Simulation summary

Within GGA-PBEsol, orthorhombic copper germanium sulphide in Fdd2 is found to have a volume of 18.1 Å³ per atom. Within GGA-PBEsol, a hafnium dopant on a platinum site (Hf_{Pt}) in tetragonal diplatinum silicide (1 out of 16) (remark: doubtful) is found to have a substitution energy of 1.00 eV. Within r²SCAN, tetragonal Ni₃AgAl₄ in P4/mmm is found to have a lattice constant a of 2.880 Å and a lattice constant c of 12.37 Å. Within GGA-PBEsol, a gallium dopant on a silicon site (Ga_{Si}) in orthorhombic Cu₂SiO₃ in Cmc2₁ (1 out of 6) is found to have a substitution energy of 3.23 eV. hexagonal Ba₂Zn₂GeSi in P6̄m2 was studied in r²SCAN, where its volume equals 27.2 Å³ per atom. A gallium dopant on an aluminum site (Ga_{Al}) in tetragonal RuCu₃Al₄ in P4/mmm (1 out of 16) was studied in HSE06, where its density of states within about 0.4 eV of the Fermi level equals 0.278 states/eV per atom. A neutral silver monovacancy (V_{Ag}) (next to 10 Ag and 2 Pt) in cubic PtAg₇ in Fm3̄m (32-atom cell, Pt-rich growth conditions) was studied in r²SCAN, where its formation energy equals 0.97 eV. Within r²SCAN, a neutral tantalum monovacancy (V_{Ta}) in tetragonal TaMo₄ in I4/mmm (25-atom host supercell) is found to have a density of states within about 0.4 eV of the Fermi level of 0.624 states/eV per atom. Within TASK, a silicon dopant on a phosphorus site (Si_{P}) in monazite-type bismuth orthophosphate (doped with 12.5% silicon) (remark: doubtful: the cells may be in different spin or electronic states, so their differences needn't come from the stated change) is found to have a theoretical widest gap near the Fermi level of 5.449 eV. In the lab, undoped BiPO4 (P21/c) shows a band gap of 3.87 eV (powder, diffuse reflectance). Within r²SCAN, neutral antisite nickel on the titanium sublattice (Ni_{Ti}) in tetragonal BaTiNiP₂ in I4̄m2 (25-atom host supercell) is found to have a mean outward shift of the defect site's first shell of neighbours of -0.102 Å and a largest shift of a host atom of 0.120 Å. monoclinic PbSn₄Se₅ in C2/m was studied in LDA (remark: doubtful: it includes the strain energy of another functional's geometry), where its formation energy equals -0.45 eV per atom. Within HSE06, a (10-11) film of VSn (~8 Å thick) is found to have a density of states within about 0.2 eV of the Fermi level of 0.429 states/eV per atom. Within rVV10, an indium dopant on a germanium site (In_{Ge}) in rhombohedral GeAs₂Te₄ in R3̄m (1 out of 4) is found to have a theoretical gap between filled and empty levels of 0.000 eV. Within GGA-PBEsol, the (010) surface plane of orthorhombic Ti₅WGe₂Si₂ in Cmmm (8.7 Å thin film) is found to have a surface energy of 1.46 J/m². Ca4BiTe2Br in Cccm was studied in r2SCAN+D4, where its onset of strong absorption (10 per μm) equals 2.279 eV, its reflectance at 589 nm equals 26.32 %, its refractive index at 589 nm equals 3.077, its extinction coefficient at 589 nm equals 0.288, its refractive index at 193 nm equals 1.511 and its extinction coefficient at 193 nm equals 1.839. Within HSE06, Ca substituting for Au in Nb3Au2 in I4/mmm (1 in 10) is found to have a density of states within about 0.4 eV of the Fermi level of 0.484 states/eV per atom.